Computed values

[r²SCAN+D4] (NH2S2Cl)2(S2Cl2)(Cl2)2 (C2): formation energy = -0.19 eV per atom
[r2SCAN] NbMnH7 (C2/c): formation energy = -0.01 eV per atom
[r²SCAN+rVV10] RbPaSe3 (Pnma): volume = 32.2 Å³ per atom
[r²SCAN+U] Fe2Cr3O12 (Pbcn), element: Li: mean voltage of filling it with Li = 3.36 V, capacity on filling it with Li = 15 mAh/g
[r2SCAN] UNpO6 (Fm-3m) (remark: the magnetic order is undecided): magnetic moment = 0.12 μB per atom
[r2SCAN] NiTa2N2 (I4/mmm): density = 13.69 g/cm³, energy above competing phases = 190 meV/atom, cohesive energy = 6.93 eV/atom, states at Fermi level = 0.44 per eV per atom
[PBE] GeTa2O6 (C2/c): magnetic moment = 0.00 μB per atom
[HSE06] VSiF6 (P-31c): band gap by HSE06 = 5.25 eV
[r2SCAN] MnFeO2(OH)2 (P2_1): spin polarisation of a current along its best direction = 0.0 %, largest altermagnetic splitting = 0.00 eV, mean altermagnetic splitting = 0.000 eV, lead of the best altermagnetic order over the best other = -38.2 meV per magnetic atom
[HSE06] CaPtO2 (C2/m): formation energy = -1.71 eV per atom
[r²SCAN+U+rVV10 fit to orders] LiNiO2 (P-1): Curie-Weiss temperature by the fit to orders = 365 K; vs expt.: LiNiO2 (R-3m): Curie-Weiss temperature 29 K (with a little nickel in lithium's place, from the magnetic susceptibility, on a powder)
[r2SCAN] BeSO4 (I-43d): volume = 12.2 Å³ per atom; vs expt.: BeSO4 (I-4): volume 11.59 Å³/atom (diffraction)
[r²SCAN+rVV10] ZnGaAsTe (R3m): shear modulus = 34 GPa, Young's modulus = 87 GPa
[r²SCAN+rVV10] CsMgBr3 (P6_3/mmc): volume = 31.8 Å³ per atom
[r²SCAN+U] Yb2VO4 (I4_1/acd): density = 9.01 g/cm³, energy above competing phases = 57 meV/atom, states at Fermi level = 1.41 per eV per atom
[PBE] DyIrCuGe2 (P4/nmm): bulk modulus = 123 GPa
[r²SCAN+rVV10] Ba2Ca2P2O (I4/mmm): density = 4.04 g/cm³, cohesive energy = 4.63 eV/atom
[r2SCAN] SrCdHf2O6 (Pmc2_1): density = 8.32 g/cm³, energy above competing phases = 26 meV/atom, cohesive energy = 6.45 eV/atom
[r2SCAN] K2Pd3Se4S2 (C2/m): density = 4.99 g/cm³, energy above competing phases = 35 meV/atom, cohesive energy = 3.39 eV/atom
[HSE06] NaMgAlP2 (P3m1): magnetic moment = 0.00 μB per atom
[r2SCAN] Na2Sr2Ir2O9 (P321): formation energy = -1.68 eV per atom
[r2SCAN] CuCrS2 (R3m): density = 4.57 g/cm³, cohesive energy = 4.09 eV/atom
[r²SCAN+rVV10] Ca3As2 (R-3c): formation energy = -1.32 eV per atom
[PBE+U linear response, Monte Carlo] VReF6 (P4/mmm), transition: Néel: Néel temperature by linear response = 450 K
[r2SCAN] ScCrTe3 (Fddd): density = 5.59 g/cm³, energy above competing phases = 34 meV/atom, cohesive energy = 3.78 eV/atom
[r2SCAN] stishovite (SiO2) (P42/mnm), no spin: formation energy = -2.88 eV per atom; vs expt.: SiO2 (stishovite, P42/mnm): formation enthalpy -874.4 kJ/mol, or -3.0207 eV/atom (298 K)
[r²SCAN+U] NaV3O8 (C2/c): volume = 10.7 Å³ per atom; vs expt.: NaV3O8 (P21/m): volume 14.65 Å³/atom (diffraction)
[r2SCAN] RbAlF4 (P4/mmm): volume = 14.2 Å³ per atom; vs expt.: RbAlF4 (P4/mbm): volume 13.74 Å³/atom (diffraction)
[r²SCAN+rVV10] double perovskite Cs2InSbCl6: volume = 33.9 Å³ per atom
[r2SCAN] Na2LiPt3 (P6_3/mmc): density = 10.24 g/cm³, energy above competing phases = -44 meV/atom, cohesive energy = 3.94 eV/atom, states at Fermi level = 0.22 per eV per atom
[r2SCAN] CaRuP (P4/nmm): formation energy = -0.93 eV per atom
[r²SCAN+rVV10] Li2VO3Cl (P2_1/m): shear modulus = 21 GPa, Young's modulus = 53 GPa